Calculated properties

Task: estimate the DFT (PBEsol) result for GaGeMn in P4/nmm, No. 129 (spin polarisation off).
Answer: V/N 14.5 Å³ per atom

Experiment gives BGaO3 (R-3c) a volume of 8.53 Å³/atom (100 K, diffraction).
Q: What does DFT (PBEsol) give for calcite-type BGaO₃?
A: The V/N is 8.6 Å³ per atom.

Task: estimate the r2SCAN meta-GGA result for CoNiRu₂Si₄ in Cmmm, No. 65 (+1% isotropic strain within the (010) plane).
Answer: V/N 11.8 Å³ per atom

Task: estimate the PET-OMat-S (machine-learned potential) result for F₆MoSb in P3̄, No. 147 (remark: not the ground state).
Answer: V/N 18.2 Å³ per atom

Task: estimate the r2SCAN meta-GGA result for ordered In₀.₆Ga₀.₄P in P4/mmm, No. 123.
Answer: V/N 20.8 Å³ per atom

Q: What does r²SCAN+rVV10 give for HfFe4Al8 in I4/mmm (at 5 GPa)?
A: The V/N is 13.4 Å³ per atom.

Measurements on C6H6BrNO (P21) find a volume of 11.13 Å³/atom (293 K, diffraction).
Task: estimate the r²SCAN+D3(BJ) result for C₆H₆BrNO in P2₁, No. 4.
Answer: V/N 10.5 Å³ per atom

Q: What does HSE06 hybrid DFT give for AgRu2Al3In in Amm2?
A: The V/N is 15.4 Å³ per atom.

Q: What does r2SCAN meta-GGA give for Ga₂N₃Ti₅ in R3̄m, No. 166 (pressurized to 2 GPa)?
A: The V/N is 12.1 Å³ per atom.

Task: estimate the HSE03 result for Al₂O₇W₂ in C2/m, No. 12 (pressurized to 10 GPa).
Answer: V/N 10.2 Å³ per atom

Q: What does MACE-MPA-0 (machine-learned potential) give for FeNa₃O₄ in I4/mmm, No. 139 (remark: not the ground state)?
A: The V/N is 13.9 Å³ per atom.

Q: What does DFT (PBEsol) give for AlHf₂Si₂ in Immm, No. 71?
A: The V/N is 16.4 Å³ per atom.

Q: What does DFT (PBEsol) give for Mo₂Si₂V in P4/mbm, No. 127 (-1.2% isotropic strain within the (001) plane)?
A: The V/N is 13.6 Å³ per atom.

Q: What does PET-OMat-S (machine-learned potential) give for CCr₂In in P6₃/mmc, No. 194?
A: The V/N is 12.9 Å³ per atom.

Q: What does DFT (PBEsol) give for CuPtRuTa in Pmmm, No. 47?
A: The V/N is 14.2 Å³ per atom.

Q: What does DFT (PBEsol) give for PbSnTe₂ in P4/mmm, No. 123?
A: The V/N is 32.3 Å³ per atom.

Task: estimate the DFT (PBEsol) result for FScSe in P6₃mc, No. 186.
Answer: V/N 17.2 Å³ per atom

Task: estimate the PBEsol+D3(BJ) result for ordered In₀.₇₅Al₀.₂₅Sb₀.₅As₀.₅ in P3m1, No. 156.
Answer: V/N 29.5 Å³ per atom

Task: estimate the r2SCAN meta-GGA result for AlMg₂ in C2/c, No. 15.
Answer: V/N 20.0 Å³ per atom

Task: estimate the DFT-LDA result for B₄FePd₃ in Pmm2, No. 25.
Answer: V/N 9.3 Å³ per atom

Task: estimate the EAM (force field) result for Ni₃Ti₅ in P4/mmm, No. 123.
Answer: V/N 15.1 Å³ per atom

Q: What does r2SCAN meta-GGA give for Li2Ga3AlIn2 in Immm?
A: The V/N is 18.7 Å³ per atom.

Q: What does MACE-MPA-0 (machine-learned potential) give for MnPtNiAl in F-43m (at 4 GPa)?
A: The V/N is 13.3 Å³ per atom.

Q: What does MS-B86bl give for CaPt2AlSn in P4/nmm?
A: The V/N is 20.5 Å³ per atom.

Q: What does r2SCAN meta-GGA give for BaSe₃Ti in P6₃/mmc, No. 194?
A: The V/N is 26.3 Å³ per atom.

In experiments on unstrained MgTa2O6 (P42/mnm), the volume is 11.38 Å³/atom (diffraction).
Task: estimate the HSE06 hybrid DFT result for MgTa2O6 in P42/mnm (-3% biaxial strain in the (001) plane).
Answer: V/N 10.9 Å³ per atom

Q: What does GFN1-xTB (tight binding) give for Al₃As₃BiIn in Amm2, No. 38?
A: The V/N is 26.3 Å³ per atom.

Q: What does DFT (PBEsol) give for GeHfRu in Pnma, No. 62 (+0.5% isotropic strain within the (100) plane)?
A: The V/N is 16.2 Å³ per atom.

Task: estimate the SevenNet-l3i5 (machine-learned potential) result for Mg2InVO6 in R3.
Answer: V/N 11.1 Å³ per atom

Task: estimate the DFT (PBEsol) result for GeO₈Ti₂Zr in Cm, No. 8.
Answer: V/N 11.9 Å³ per atom

Task: estimate the DFT (PBEsol) result for Hg₂Se₂Te₅Zn₅ in R3m, No. 160.
Answer: V/N 28.2 Å³ per atom

Q: What does DFT (PBEsol) give for FH₄Na₅ in R3̄m, No. 166 (+0.5% isotropic strain within the (0001) plane)?
A: The V/N is 13.5 Å³ per atom.